First-principles data

DFT-LDA gives a (001)-oriented surface of ScGe (scandium monogermanide) (space group Cmcm) (5.6 Å film) a vacuum work function of 3.6 eV. DFT (PBE) predicts that the neutral Hf vacancy in HfTi$_{2}$NbN$_{4}$ (space group P3m1) (32-atom cell) has a N(E) within ~0.4 eV of E$_{F}$ of 0.304 states/eV per atom. PBE+D3(BJ) predicts that the (11$\bar{2}$0) MgZn$_{2}$O$_{3}$ surface (space group P3m1) (9.7 Å film) (remark: doubtful: it includes the strain energy of another functional's geometry) has a surface energy of 1.4 J m-2. DFT (PBEsol) predicts that NbVN2 (space group P3m1) (remark: without LO-TO splitting) has a maximum zone-center phonon frequency (no LO-TO splitting) of 668 1/cm. PET-MAD-S 1.6 (machine-learned potential) gives the (010) surface of TaNb3Ru4 (space group Cmmm) (18.0 Å film) a surface energy of 3.0 J m-2. DFT (PBEsol) predicts that the (11$\bar{2}$0) GaInAsBi surface (space group P3m1) (6.5 Å film) has a computed bandgap energy of 0.5 eV. DFT (PBE) predicts that a (10$\bar{1}$0)-oriented surface of GaN (gallium nitride) (11.2 Å film) has an E$_{vac}$ − E$_{CBM}$ of 4.2 eV. When it is measured, the electron affinity is 4.06 eV ((10-10) face, scanning tunnelling spectroscopy in vacuum). DFT-LDA predicts that a freestanding sheet of ordered In$_{0.75}$Ga$_{0.25}$Te (space group Pm) (2 layers) (remark: doubtful) has a valence band maximum below the vacuum level of 5.2 eV. DFT (PBEsol) predicts that MgZnSiO$_{4}$ (space group I2$_{1}$2$_{1}$2$_{1}$) has an E$_{form}$ of -2.5 eV atom⁻¹. PET-MAD-S 1.6 (machine-learned potential) gives the (001) B1 aluminum arsenide surface (13.1 Å film) a surface energy of 0.5 J m-2. DFT-LDA gives the (11$\bar{2}$0) In$_{2}$CuIrSn$_{2}$ surface (space group R$\bar{3}$m) (6.7 Å film) a vacuum work function of 4.6 eV. DFT (PBEsol) gives the (001) tetragonal scheelite bismuth vanadate surface (space group I4$_{1}$/a) (8.7 Å film) a surface energy of 0.5 J m-2.